Computed values

| Crystal | Space group | Case | Functional | Remark | Result | experiment |
|---|---|---|---|---|---|---|
| Ca3SiO | No. 74 | uniaxial strain ε = -1.2% along [010] | r2SCAN | - | theoretical band gap 0.20 eV | unstrained Ca3SiO (Imma): band gap 0.87 eV (powder, diffuse reflectance) |
| Mg2PdNi | No. 123 | - | HSE06 | without LO-TO splitting | ω_max(Γ) 320 1/cm | - |
| MgMnP | P4/nmm | - | r²SCAN+rVV10 | - | net magnetization 0.82 μB/atom | - |
| V6GaSb | No. 200 | - | r²SCAN+SOC | - | heat of formation -0.23 eV/atom | - |
| tetragonal SRO | No. 140 | uniaxial strain ε = +2% along [001] | r2SCAN | - | density of states N(E) averaged over approximately E_F ± 0.2 eV 0.260 states/eV per atom; spin polarization ratio near the Fermi energy -83.58 %; largest on-site spin moment 1.255 Bohr magnetons; energy relative to the unstrained structure 3.651 meV per atom; longitudinal stress in uniaxial tension (+) or compression (−) 4.644 GPa | unstrained SrRuO3 (perovskite, Pnma): ordered moment 1.4 μB (for Ru, neutron diffraction) |
| tetragonal SiS2 | I-42d | - | LC-ωPBE | - | theoretical band gap 9.23 eV | - |
| YZn2Al3 | P6/mmm | - | HSE06 | doubtful: it includes the strain energy of another functional's geometry | heat of formation -0.25 eV/atom | - |
| ScAl2Ga2N5 | R3m | - | vdW-DF2 | doubtful: it includes the strain energy of another functional's geometry | heat of formation -1.23 eV/atom | - |
| AlBP2 | P3m1 | - | MS1 | - | theoretical band gap 1.04 eV | - |
| Ca2MgSe3 | Cc | - | PBEsol | - | electron effective mass m* 0.27 m_0 | - |
| RbMoSeO6 | No. 149 | - | r2SCAN | doubtful: a missing or small moment may come from starting with too little spin, or none | density of states N(E) averaged over approximately E_F ± 0.2 eV 0.190 states/eV per atom | - |
| LaPdSi | No. 187 | - | r2SCAN | - | mass density 6.709 g cm⁻³; mean distance to the closest neighbouring atom 2.722 Å; a-axis lattice constant 4.236 Å; lattice parameter c 4.355 Å; average distance from the Si site to its 3 nearest neighbors 2.445 Å | - |
| B19 MoRh | - | +2.4% [010] uniaxial strain, lateral dimensions fixed | HSE06 | - | frequency of the lowest Γ-point optical mode (negative values denote imaginary frequencies) -100.2 1/cm | - |
| Al2SbAs | No. 123 | - | WC | - | density of states N(E) averaged over approximately E_F ± 0.2 eV 0.523 states/eV per atom; average band velocity magnitude at E_F 6.342 10⁵ m/s | - |
| titanium digermanide (TiGe2) | No. 180 | - | PET-MAD-S 1.6 (machine-learned potential) | - | frequency of the lowest Γ-point optical mode (negative values denote imaginary frequencies) 97.82 1/cm | - |
| Ag2InGaTe4 | No. 121 | - | PBEsol | without LO-TO splitting | ω_max(Γ) 206 1/cm | - |
| bismuthinite (Bi2S3) | Pnma | - | LDA | - | theoretical band gap 1.25 eV | band gap 1.3 eV (direct) |
| TaTi3S4Se4 | No. 156 | in the unit cell of TaMo3S4Se4 | HSE06+D3(BJ) | - | density of states N(E) averaged over approximately E_F ± 0.4 eV 0.279 states/eV per atom | - |
| Ba2Al3Ge | No. 187 | - | HSE06 | - | density of states N(E) averaged over approximately E_F ± 0.2 eV 0.471 states/eV per atom | - |
| germanium-III | - | - | SevenNet-0 (machine-learned potential) | - | V/N 21.5 Å^3/atom | volume 20.45 Å³/atom (diffraction) |
| VMnAs | No. 129 | - | optB88-vdW | doubtful: it includes the strain energy of another functional's geometry | heat of formation -0.24 eV/atom | - |
| KIrS2 | No. 194 | - | v2-sregTM | - | theoretical smallest valence-to-conduction band gap at the same k-point 1.386 eV | - |
| BaIrRhP2 | No. 119 | - | PBEsol | - | heat of formation -0.98 eV/atom | - |
| KLiMg2As2 | No. 99 | - | HSE06 | - | theoretical band gap 1.83 eV | - |